Calculated properties

Crystal; Space group; System; Functional; Remark; Result; experiment
cubic PbTiO3; Pm-3m; started as Pmmm; DFT (PBE); -; volume 12.5 Å³ per atom; PbTiO3 (P4mm): volume 12.62 Å³/atom (298 K, diffraction)
ordered Mg0.5Zn0.5S0.5Se0.5; R3m; -; GLLB-SC; -; electron effective mass 0.18 electron masses; -
C2SiZr; P3m1; -; DFT (PBE); doubtful; electron effective mass 0.52 electron masses; -
GeNi6Si2; P31m; constrained to the Pd6GeSi2 lattice; LAK; doubtful; density of states within about 0.2 eV of the Fermi level 0.335 states/eV per atom; -